Simulation summary

When perovskite EuTiO3 [Pm-3m] is calculated with vdW-DF3-opt2, the lattice parameter along the a axis is 3.896 Å. In the lab, it shows a = 3.897 Å (perovskite, cubic or pseudocubic cell).
When Bi2 Pb1 S4 [Pnma] is calculated with vdW-DF3-opt2, the lattice parameter along the a axis is 11.720 Å, the lattice parameter b is 4.087 Å and the unit cell dimension c is 14.579 Å. Measurements on it find a = 11.79, b = 4.1, c = 14.59 Å (diffraction, on the paper's own axes).
When hexagonal MnPtGa [P63/mmc] is calculated with r2SCANh, the lattice parameter along the a axis is 4.341 Å and the unit cell dimension c is 5.612 Å. Experimentally, MnPtGa (P63/mmc) has a = 4.334, c = 5.583 Å (single crystal, 300 K, single-crystal X-ray diffraction).
We ran OFR2 on Se5 Th2 [Pbcn] and found that its lattice parameter along the a axis is 7.911 Å, its lattice parameter b is 10.658 Å and its unit cell dimension c is 7.913 Å. As measured, Se5 Th2 (Pbcn) has a = 7.922, b = 10.716, c = 7.938 Å (diffraction, on the paper's own axes).